Simulation summary

Crystal	Space group	System	Theory	Remark	Result	experiment
Hg3Zn2SeTe4 (010) surface	Imm2	film thickness 4.4 Å	hybrid DFT (HSE06)	-	surface energy 0.1 J/m2	-
Sr2TaO4 (100) surface	I4/mmm	film thickness 6.0 Å	hybrid DFT (HSE06)	-	density of states within about 0.2 eV of the Fermi level 0.310 states/eV per atom	-
Al3AsSb2	P63mc	-	DFT (LDA)	-	formation energy -0.2 eV/atom	-
dihafnium sulfide (11-20) surface	P-3m1	film thickness 6.8 Å	PET-OMat-S (machine-learned potential)	-	surface energy 1.7 J/m2	-
β1-potassium hexafluorouranate(IV)	-	(10-10) face, film thickness 5.7 Å	HISS	-	ionization potential 6.0 eV	-
Ta2RuNiSn2	I-42d	(110) surface, 8.6 Å film	LAK	-	work function 4.3 eV	-
V3Ru (110) surface	Fm-3m	film thickness 8.4 Å	hybrid DFT (HSE06)	-	work function 4.8 eV	-
Co2NiCu2	R-3m	(10-11) surface, 4.3 Å film	DFT-PBEsol	-	surface energy 2.4 J/m2	-
Ba3BiO	Pm-3m	In substituting for Bi, 1 in 8	AM05	doubtful	density of states within about 0.4 eV of the Fermi level 0.551 states/eV per atom	-
Ti2CoIrRh2	P2/c	-	DFT (r2SCAN)	doubtful: the cells may be in different spin or electronic states, so their differences needn't come from the stated change	energy of mixing from TiIrRh and TiCoRh in the P2/c structure 15.71 meV/atom	-
IrPtNi2Al4	C2/m	-	DFT (r2SCAN)	doubtful: the k-mesh, or the interpolation on it, may be too coarse	lattice constant a 7.248 Å; lattice constant b 4.176 Å; lattice constant c 7.279 Å	-
BaAgBi (100) surface	P4/nmm	film thickness 12.4 Å	r2SCAN+D3(BJ)-ATM	-	surface energy 0.7 J/m2	-
zirconium monosulfide	I41md	Bi dopant on a Zr site, substituted fraction x = 1/18	DFT-PBEsol	-	substitution energy 4.6 eV	-
HfNbNiGe2	C2/m	W substituting for Hf, 1 in 6	SOGGA	doubtful: the average over energy may be far from the value at the Fermi level itself, and can even change the other way	density of states within about 0.4 eV of the Fermi level 0.493 states/eV per atom	-
Ca3PdCu	-	thin (010)-oriented layer, ~8 Å thick, indexed on the ordered crystal's axes, outermost Ca replaced by Ba	WC	-	work function 1.4 eV	-
SrLa5Ag6 (010) surface	Cmmm	film thickness 8.0 Å	DFT (r2SCAN)	-	density of states within about 0.2 eV of the Fermi level 1.052 states/eV per atom	-
Pd5Cu2Sb (100) surface	I4/mmm	film thickness 6.1 Å	DFT-PBEsol	-	surface energy 1.6 J/m2	-
GdRhSi	Pnma	-	SevenNet-l3i5 (machine-learned potential)	-	bulk modulus 118 GPa	-
TaWAu	P4/nmm	(100) surface, 4.9 Å film	PET-OMAD-S (machine-learned potential)	-	surface energy 2.8 J/m2	-
YZnIn2	P4/mmm	neutral Y-on-In antisite, 32-atom cell	HSE12	-	density of states within about 0.4 eV of the Fermi level 0.323 states/eV per atom	-
Sc5CSe4	I4/m	neutral C self-interstitial, 30-atom cell, μi = μi(pure element)	BEEF-vdW	doubtful: it includes the strain energy of another functional's geometry	formation energy -0.6 eV	-
BaAgF5	P-1	O substituting for F (site 2 of 5), 1 in 20	hybrid DFT (HSE06)	-	theoretical gap between filled and empty levels 2.970 eV; net spin moment of the cell 1 μB; largest spin moment on one atom 0.911 μB	-
TiCu2Sb	P4/mmm	As substituting for Sb, 1 in 8	DFT (r2SCAN)	-	substitution energy -0.4 eV	-
chalcopyrite MgSiP2	I-42d	-	r2SCAN+D3(BJ)	-	volume 20 Å³/atom	volume = 20.65 Å³/atom (diffraction)
AgIn2Te3I	Cm	-	DFT (r2SCAN)	-	theoretical band gap 0.9 eV	-
K2NiF4	I4/mmm	(001) surface, 6.5 Å film	sX-LDA	not the ground state	electron affinity 0.8 eV	-
MgZn2O3	I-4m2	neutral H interstitial, 30-atom cell, from the pure elements	optB88-vdW	doubtful: it includes the strain energy of another functional's geometry	formation energy 1.8 eV	-
VNi8 (100) surface	I4/mmm	film thickness 11.1 Å	DFT-PBEsol	-	magnetic moment 0.3 μB/atom	-
Mg2ZrTi (110) surface	P4mm	film thickness 10.5 Å	SCAN+rVV10	-	density of states within about 0.2 eV of the Fermi level 1.124 states/eV per atom	-
Zr2Sn3S3Se7	P1	-	rev-vdW-DF2	-	theoretical gap between filled and empty levels 0.000 eV	-
Ga7AlAs8	R3	-	DFT (r2SCAN)	-	lattice constant a 9.851 Å; lattice constant c 12.05 Å	-
scheelite-type barium tungstate	-	Gd dopant on a Ba site, substituted fraction x = 1/4	DFT-PBEsol	-	substitution energy 1.0 eV	-